Calculations on Ta₂Pt₉Ni intermetallic (P4/mmm, tetragonal) with HISS (remark: doubtful) yield an atomic volume of 15.0 Å^3/atom.

Calculations on ferrous sulfide (FeS) (P6̄m2, hexagonal) with MS1 (remark: not the ground state; doubtful) yield an atomic volume of 15.4 Å^3/atom. In experiments on FeS (P-62c), the volume is 15.08 Å³/atom (294 K, diffraction).